First-principles data

With r2SCAN+SOC, we obtain for neutral v_{Ta} in TaRuCo2 (space group I4/mmm) (32-atom cell) a DOS within ~0.4 eV of E_F of 1.127 states/eV per atom.
With PBEsol+D3, we obtain for a (100)-oriented film of RbMgAgTe2 (about 9 Å thick, with Se for the outermost Te) an ionization potential of 4.07 eV.
With N12-SX, we obtain for the (10-10) surface of hexagonal YH3O3 (space group P63/m) (10.8 Å film) a computed band gap E_g of 5.39 eV.
When RbMnAs (P4/nmm) is measured, the ordered moment is 4.05 μB (powder, for Mn, 10.6 K, neutron diffraction). Calculations on RbMnAs (space group P4/nmm) with optB88-vdW (remark: doubtful: this method may have relaxed the cell to another structure than the given one) yield a DOS within ~0.4 eV of E_F of 0.477 states/eV per atom and a largest atomic spin magnetic moment of 3.172 μ_B.